DFT-PBEsol predicts that Nb3Fe3Ni3InGa2 (space group Imm2, No. 44) has a formation energy referenced to the F-43m phases of NbFeNiGa and NbFeNiIn of 6.339 meV/atom, a Poisson's ratio ν_H in the Hill approximation of 0.357, an isotropic aggregate V_P of 5.516 km/s, an isotropic aggregate V_S of 2.597 km/s and a θ_D^el of 366.7 K.
PET-MAD-S 1.6 (machine-learned potential) gives Pd (space group Fm-3m, No. 225) ((111) biaxial strain, ε = +1.5%) an E_strained − E_unstrained of 4.752 meV/atom and a mean biaxial stress (tension positive) of 3.456 GPa.
WC gives MgCd2Sn (space group P4/mmm, No. 123) a volume per atom of 22.1 Å3/atom.
N12 predicts that ordered Cs0.5Rb0.5GeF3 (space group Pm, No. 6) (remark: doubtful) has a m_e* of 2.92 mₑ.
PET-MAD-S 1.6 (machine-learned potential) gives In5Ga2P5As2 (space group R3m) (-0.75% biaxial strain in the (0001) plane) (remark: without LO-TO splitting) an ω_max(Γ) of 364 cm-1.
optB88-vdW gives ZrZnAl2 (space group P4/mmm, No. 123) a density of states within about 0.2 eV of the Fermi energy of 0.250 states/eV per atom.
DFT (LDA) predicts that zinc-blende SiGe (space group F-43m) (-1% biaxial strain in the (110) plane) has a volume per atom of 20.8 Å3/atom.
DFT-HSE06 gives RbAsCl3F (space group P1, No. 1) a calculated minimum direct band gap of 5.037 eV.
DFT-PBEsol gives ordered Ga0.5Al0.5Se (space group Pnma, No. 62) a calculated minimum direct band gap of 1.440 eV.
PET-OMAD-S (machine-learned potential) gives CuIn3P2Se2 (space group P-4m2, No. 115) an isotropic shear modulus μ (Hill approximation) of 25.45 GPa, a Young's modulus E in the Hill approximation of 67.17 GPa, an elastic stiffness constant C11 of 105.2 GPa, an elastic stiffness constant C12 of 31.27 GPa, an elastic stiffness constant C13 of 51.34 GPa and an elastic stiffness constant C33 of 80.44 GPa.
rVV10 predicts that epsilon-InSe (ε_[0001] = +0.8%, uniaxial) has an E_strained − E_unstrained of 0.196 meV/atom and a uniaxial stress (+ tensile, − compressive) of 0.252 GPa.
DFT-PBEsol predicts that HfNb3CN2 (space group Imm2, No. 44) has a room-temperature resistivity of 34.8 uOhm cm.
WC predicts that SO2 (space group Ama2, No. 40) has a calculated energy band gap of 4.20 eV.
DFT-PBEsol predicts that Pb5ZnSe2Te4 (space group P3m1, No. 156) (remark: doubtful) has a one-third of the trace of the high-frequency dielectric tensor of 9.584 and a n_avg (long-wavelength limit, mean over directions) of 3.096.
DFT-r2SCAN gives TaVGe (space group P4/nmm) a ρ × λ parallel to the c axis of 14.12 10⁻¹⁶ Ω m².
mBEEF predicts that V3GaO8 (space group Cm, No. 8) (ε_[010] = -3.6%, uniaxial) has a maximum site-projected spin moment of 1.469 Bohr magnetons.
PET-OMAD-S (machine-learned potential) predicts that ordered Cs0.5Rb1.5KAs (space group P3m1, No. 156) (at p = 1 GPa) (remark: without LO-TO splitting) has an ω_max(Γ) of 140 cm-1.
DFT-r2SCAN predicts that CoAuBi3 (space group P21/m, No. 11) ((001) biaxial strain, ε = -1%) has a density of states within about 0.2 eV of the Fermi energy of 0.547 states/eV per atom, an E_strained − E_unstrained of 1.390 meV/atom and a mean biaxial stress (tension positive) of -0.869 GPa.
DFT-PBEsol predicts that ZnV2O6 (space group C2, No. 5) ([010]–[001] shear strain: +1.8%) (remark: without LO-TO splitting) has an ω_max(Γ) of 985 cm-1. In the lab, unstrained ZnV2O6 (C2/m) shows a highest zone-centre phonon of 914 cm⁻¹ (powder, Raman).
DFT-r2SCAN predicts that In4NAs3 (space group R3m, No. 160) ((0001) biaxial strain, ε = -0.8%) has a unit-cell edge length a of 4.095 angstrom, a lattice constant c of 40.95 angstrom, a volumetric mass density of 5.847 g/cc, a mean nearest-neighbour distance of 2.455 angstrom, a shortest As–X distance (X in the first shell) of 2.573 angstrom and a first-shell As bond distance (max.) of 2.642 angstrom.
DFT-HSE06 predicts that Ca2ZnTe3 (space group P6322, No. 182) has a maximum zone-centre phonon frequency ω_max of the modelled cell of 246.5 cm-1.
DFT-HSE06 gives Zn4Si (space group Cmmm, No. 65) a calculated energy band gap of 0.00 eV.
PET-OMat-S (machine-learned potential) predicts that Hf2NbRh6Zn3 (space group Immm, No. 71) has a volume per atom of 15.3 Å3/atom.
DFT-r2SCAN gives InAl5As6 (space group P3m1, No. 156) a lowest zone-center optical phonon frequency (negative if imaginary) of 38.38 cm-1, a lattice thermal conductivity at room temperature, averaged over x, y and z of 32.53 W m-1 K-1, a κ_ph(300 K) perpendicular to the c axis of 41.55 W m-1 K-1 and a Tr(κ_L)/3 at room temperature with zero isotopic mass variance of 32.55 W m-1 K-1.
LAK gives CdZn3S2Se2 (space group P3m1) a volume per atom of 23.6 Å3/atom.
DFT-PBEsol predicts that ordered Pd4Te0.5S0.5 (space group P-4, No. 81) ((001) biaxial strain, ε_∥ = -2.4%, ε_⊥ = 0) has a density of states within about 0.2 eV of the Fermi energy of 0.427 states/eV per atom, an E_strained − E_unstrained of 21.80 meV/atom and a mean biaxial stress (tension positive) of -10.01 GPa.
DFT-PBEsol predicts that Sc2HfSe4 (space group Cmmm, No. 65) (remark: without LO-TO splitting) has an ω_max(Γ) of 274 cm-1.
AM05 gives TaHfWMo (space group F-43m, No. 216) a volume per atom of 17.0 Å3/atom.
DFT-r2SCAN gives TiAg2Al (space group Fm-3m, No. 225) a density of states within about 0.2 eV of the Fermi energy of 0.506 states/eV per atom and an avg. Fermi velocity v_F of 4.347 10⁵ m/s.
optB88-vdW predicts that Mo2C (space group P-3m1, No. 164) has a calculated energy band gap of 0.00 eV. In experiments on Mo2C (hexagonal, L'3 type, P63/mmc), the band gap is 0 eV (a metal, no gap).
N12 predicts that BeCdO2 (space group P-4m2, No. 115) has a lowest zone-center optical phonon frequency (negative if imaginary) of 176.4 cm-1.
optB88-vdW predicts that GaCl (space group Cmcm) (remark: doubtful: the gap is so narrow that the bands may be crossed or inverted) has a calculated energy band gap of 0.12 eV.